Simulation summary

CsRbAgSb (space group Ama2), +1.5% biaxial strain in the (001) plane by HSE -> calculated direct band gap 1.709 eV
WPd3 (space group I4/mmm), at 5 GPa by optB86b-vdW -> calculated band gap E_g 0.0 eV
AsOCl (space group P4/nmm) by r²SCAN+D3(BJ) -> volume 16 Å3/atom
PdAgO₂ (space group Pmmm), -1% biaxial strain in the (001) plane by r²SCAN (remark: without LO-TO splitting) -> ω_max(Γ) 544 cm-1
SrAgF₄ (space group I4/mcm) by LDA -> calculated band gap E_g 0.0 eV
WNb₄ (space group P1̄) by BEEF-vdW -> volume 18 Å3/atom
BaCa₂SiO₅ (space group P4̄2m) by HSE -> calculated band gap E_g 4.0 eV
AlB2-type ScB₂ by GGA-PBEsol -> ρ_0 × λ (∥ c) 10.87 10⁻¹⁶ Ω m²
ordered YScSe₁.₅S₀.₅ (space group Pm), -3% biaxial strain in the (001) plane by r²SCAN+rVV10 -> volume 21 Å3/atom
La₂Ru₄ZnGe₃ (space group P4̄m2) by HSE -> volume 18 Å3/atom
LiHfRhSi (space group F4̄3m) by PBEsol+DMFT -> calculated band gap E_g 1.6 eV
Ba2MgS2Br2 (space group I4/mmm) by GGA-PBEsol -> hole effective mass (harmonic mean over directions) 0.805 m_e, Voigt–Reuss–Hill shear modulus 18.95 GPa, Young's modulus (Voigt–Reuss–Hill average) 49.06 GPa, stiffness matrix element C11 78.87 GPa, stiffness matrix element C12 23.76 GPa
GeSb₂SeTe₃ (space group R3m) by LDA -> B_0 45 GPa
Rb₂CdF₂Br₂ (space group I4/mmm) by GGA-PBEsol -> static relative permittivity 7
Hf₂SnSTe₅ (space group Cm) by rVV10 -> density of states N(E) averaged over approximately E_F ± 0.4 eV 0.550 states/eV per atom
GdScO3 (space group Pnma), -1% uniaxial strain along [001] by GGA-PBEsol -> volume 12 Å3/atom [experiment: unstrained GdScO3 (Pnma): volume = 12.47 Å³/atom (diffraction)]